Benchmark for Ho2Ni2Sn (P4/mbm)

### Lattice constant a
| source | value | notes |
|---|---|---|
| GGA-PBE | 7.334 Å | calculated |
| lab | 7.293 Å | X-ray diffraction |

### Lattice constant c
| source | value | notes |
|---|---|---|
| GGA-PBE | 3.633 Å | calculated |
| lab | 3.667 Å | X-ray diffraction |